* La<sub>2</sub>Ni<sub>4</sub>AsP<sub>3</sub> (space group P-4m2): r²SCAN L* value 73, CIE 1976 a* coordinate 0.00, CIELAB b* 0.00, CIELAB chroma C* 1
* HfP<sub>2</sub>S<sub>7</sub> (space group Fddd): r²SCAN+rVV10 shifted to the HSE06 gap optical absorption edge at 1 μm⁻¹ (direct transitions only) 2.84 eV, computed blueshift of the absorption onset from the bandgap 0.16 eV, optical absorption edge at 10 μm⁻¹ (direct transitions only) 3.74 eV, optical absorption coefficient for vertical transitions at a wavelength of 589 nm 0.00 per μm, ideal PCE at 0.5 μm absorber thickness (direct transitions only) 6.4 %
* CsFeF<sub>4</sub> (space group Pmma): r²SCAN+U atomic volume 17 Å3/atom
* MnNiSi (space group P2<sub>1</sub>/m): r²SCAN J<sub>s</sub> 1.02 T, spin polarisation P(E<sub>F</sub>) -3 %; vs measured: MnNiSi (Pnma): net moment 0.873 μB/atom